Simulation summary

Within DFT (PBEsol), CuPt-ordered In$_{0.5}$Ga$_{0.5}$Sb is found to have a volume per atom of 31.6 Å3/atom.
Within DFT (PBEsol), Zn3InAlO6 [R3m] (at 9 GPa) is found to have a volume per atom of 11.2 Å3/atom.
wurtzite Si$_{0.5}$Ge$_{0.5}$ [P6$_{3}$mc] (at 2 GPa) was studied in PET-OMAD-S (machine-learned potential), where its volume per atom equals 20.7 Å3/atom.
scheelite-type zirconium(IV) silicate (+0.5% biaxial strain in the (001) plane) was studied in DFT (PBE), where its volume per atom equals 10.1 Å3/atom. As measured, unstrained ZrSiO4 (I41/a) has a volume of 9.81 Å³/atom (diffraction).